YOs4P12 (Im-3): calculated and measured properties

Bulk modulus
- calculated, MACE-MPA-0 (machine-learned potential): 196.5 GPa
- calculated, r2SCAN meta-GGA: 188 GPa
- lab: 189 GPa (synchrotron powder XRD in diamond anvil cell to 10 GPa)

Lattice constant a
- calculated, DFT (PBEsol): 8.046 Å
- lab: 8.062 Å (filled skutterudite)

Band gap
- calculated, DFT (PBEsol): 0.00 eV
- calculated, r2SCAN+rVV10: 0.00 eV
- calculated, DFT (PBE): 0.00 eV
- calculated, SCAN: 0.00 eV
- calculated, r2SCAN meta-GGA: 0.00 eV
- lab: 0 eV (filled skutterudite, a metal, no gap)